DFT results

Task: estimate the GFN1-xTB (tight binding) result for skippenite (Bi2Se2Te) (under uniaxial strain of +1.2% in the [0001] direction).
Answer: energy relative to the unstrained cell 0.336 meV/atom and uniaxial stress, positive in tension 0.336 GPa

Task: estimate the BEEF-vdW result for MnCu4S5 (manganese copper sulfide) (I-4, tetragonal).
Answer: density of states within about 0.2 eV of the Fermi level 0.608 states/eV per atom, spin polarisation near the Fermi level 25.01 % and largest spin moment on one atom 2.266 μB

Q: What does GGA-PBEsol give for ScAl2 (P6/mmm)?
A: The computed band gap is 0.00 eV.
As measured, ScAl2 (C15 (Cu2Mg type), Fd-3m) has a band gap of 0 eV (a metal, no gap).

Q: What does HSE06@PBE give for ordered Mg0.25Zn0.75Se (P3m1, trigonal)?
A: The computed band gap is 2.52 eV.

Q: What does HSE give for Zn4SiGeO8 (C2/m)?
A: The density is 5.715 g/cm³, the mean distance to the nearest neighbour is 1.868 Å, the lattice constant a is 10.23 Å, the lattice constant b is 5.826 Å, the lattice constant c is 5.774 Å and the β of the conventional cell is 124.1 °.

Task: estimate the DFT-LDA result for Ta6SiC2 (P-6, hexagonal).
Answer: density of states within about 0.2 eV of the Fermi level 0.672 states/eV per atom

Q: What does HSE give for Ta2Re2S3Te5 (P3m1, trigonal)?
A: The computed band gap is 0.00 eV.

Q: What does r²SCAN give for Cu5In2 (Cccm)?
A: The density of states within about 0.4 eV of the Fermi level is 0.304 states/eV per atom.

Task: estimate the BLYP result for Cr4AlN3 (chromium aluminum nitride) (P6_3/mmc, hexagonal) (remark: doubtful: it includes the strain energy of another functional's geometry).
Answer: formation energy -0.48 eV/atom

Q: What does r²SCAN give for gamma-Ti3O5 (under uniaxial strain of -2.4% in the [100] direction)?
A: The lattice constant a is 9.861 Å, the lattice constant b is 5.077 Å, the lattice constant c is 7.224 Å, the density is 4.405 g/cm³, the mean distance to the nearest neighbour is 1.945 Å and the shortest distance from Ti to its first shell of neighbours is 1.882 Å.
In experiments on Ti3O5 (C2/c), a = 10.115, b = 5.074, c = 7.182 Å (on the paper's own axes). In experiments on unstrained Ti3O5 (γ, monoclinic, C2/c), the density is 4.35 g/cm³ (X-ray density).

Q: What does MACE-MPA-0+D3(BJ) (machine-learned potential) give for Mg2NaAlSe4 (magnesium sodium aluminum selenide) (I-42m, tetragonal) (lattice parameters set to Mg2AgAlSe4 values)?
A: The shear modulus (Hill average) is 10.70 GPa, the Young's modulus (Hill average) is 30.04 GPa, the elastic constant C11 is 63.50 GPa, the elastic constant C12 is 46.55 GPa, the elastic constant C13 is 47.66 GPa and the elastic constant C33 is 58.19 GPa.

Task: estimate the r2SCAN+D3(BJ) result for WHfS4 (tungsten hafnium sulfide) (Cmm2, orthorhombic).
Answer: density of states within about 0.2 eV of the Fermi level 0.524 states/eV per atom

Task: estimate the r²SCAN result for SnAl2C (R-3m) (on the lattice of GaAl2C).
Answer: density of states within about 0.2 eV of the Fermi level 0.193 states/eV per atom and mean Fermi velocity 11.70 10⁵ m/s

Q: What does GGA-PBEsol give for Ni3In2Te2 (nickel indium telluride) (C2/m, monoclinic) (+1% equibiaxial strain in (100))?
A: The volume is 19.0 Å³/atom.

Q: What does r2SCAN+rVV10 give for ZrWSe2Te2 (P-3m1, trigonal)?
A: The density is 7.574 g/cm³, the mean distance to the nearest neighbour is 2.726 Å, the lattice constant a is 3.657 Å, the lattice constant c is 13.03 Å and the mean distance from the W site to its 6 nearest neighbours is 2.592 Å.

Task: estimate the r²SCAN result for TaW3S7Te (P3m1, trigonal) (remark: doubtful: it includes the strain energy of another functional's geometry).
Answer: formation energy -0.83 eV/atom